DFT results

Task: estimate the vdW-DF-cx result for Sb3Te4 in R-3m.
Answer: volume 31.3 Å3/atom

Task: estimate the r2SCAN+rVV10 result for UOsTe in #216.
Answer: volume 23.3 Å3/atom

Task: estimate the r2SCAN+rVV10 result for MgCdZnP₂ in #156.
Answer: volume 19.6 Å3/atom

Q: What does HSEsol give for VWO₄ in #13?
A: The volume is 10.8 Å3/atom.

Task: estimate the r2SCAN result for ordered HgSe₀.₅S₀.₅ in #122.
Answer: volume 27.8 Å3/atom

Task: estimate the r2SCAN result for CdCrTe₂ in #122.
Answer: volume 32.8 Å3/atom

Q: What does r2SCAN give for Ca₂BeSi₃ in #191?
A: The volume is 19.6 Å3/atom.

Q: What does r2SCAN+U give for Mg2Ni4SiO8 in I4/mmm?
A: The volume is 9.5 Å3/atom.

Task: estimate the PBEsol result for MgSi₈C₈ in #187.
Answer: volume 10.6 Å3/atom

Q: What does r2SCAN+U give for BaLa₂MnO₅ in #140?
A: The volume is 15.7 Å3/atom.

Q: What does r2SCAN give for Hf₃Ti₂B₈Sb in #187?
A: The volume is 10.9 Å3/atom.

Task: estimate the r2SCAN+U result for bismuth titanate in #220.
Answer: volume 16.6 Å3/atom
Experimentally, Bi4Ti3O12 (Fmmm) has a volume of 12.97 Å³/atom (diffraction).

Q: What does r2SCAN give for TaNbVIr₃Ge₃ in #44?
A: The volume is 17.3 Å3/atom.

Task: estimate the r2SCAN result for HfTaN2 in P63/mmc.
Answer: volume 11.1 Å3/atom

Task: estimate the HSE06 result for Ba3SrO4 in Pm-3m.
Answer: volume 20.2 Å3/atom

Task: estimate the r2SCAN+rVV10 result for tellurium in #221 (ISPIN = 1).
Answer: volume 31.9 Å3/atom
Experiment gives Te (P3121) a volume of 33.94 Å³/atom (diffraction).

Task: estimate the HSE06 result for CaZn₂Ti₂Ta₂O₁₂ in #148.
Answer: volume 11.7 Å3/atom

Task: estimate the r2SCAN+rVV10 result for Ca2GeSe3 in Immm.
Answer: volume 24.7 Å3/atom

Task: estimate the r2SCAN result for Al₂SnO₅ in #8.
Answer: volume 12.1 Å3/atom

Task: estimate the r2SCAN result for Hf2MoC3 in P-3m1.
Answer: volume 11.7 Å3/atom

Task: estimate the r2SCAN result for CrVO4-type vanadium(III) phosphate.
Answer: volume 10.7 Å3/atom
When it is measured, the volume is 10.65 Å³/atom (diffraction).

Q: What does r2SCAN+U give for Cs₂MnO₃ in #63?
A: The volume is 22.5 Å3/atom.

Task: estimate the PBEsol result for WCoPt in Imm2.
Answer: volume 13.5 Å3/atom

Q: What does HSE06 give for Cs₃CuSn₄ in #59?
A: The volume is 43.5 Å3/atom.